{"compound": "C2H4N2Te2", "space_group": "P2_1/c, monoclinic", "method": "DD-RSH-CAM+SOC", "calculated E_gap [eV]": 2.3}
{"compound": "Ni1 Rh1", "space_group": "I4_1/amd, tetragonal", "method": "r2SCAN meta-GGA", "calculated E_gap [eV]": 0.0}
{"compound": "ThCr2Si2-type LaCo2Si2", "space_group": "I4/mmm, tetragonal", "method": "PBEsol+DMFT", "calculated E_gap [eV]": 0.0}
{"compound": "MnS2", "space_group": "P63mc", "system": "spins up-up-down-down", "method": "r2SCAN+rVV10", "calculated E_gap [eV]": 0.4, "observed": "MnS2 (Pa-3): band gap = 2.0 eV (approximate value quoted from Zhou et al.)"}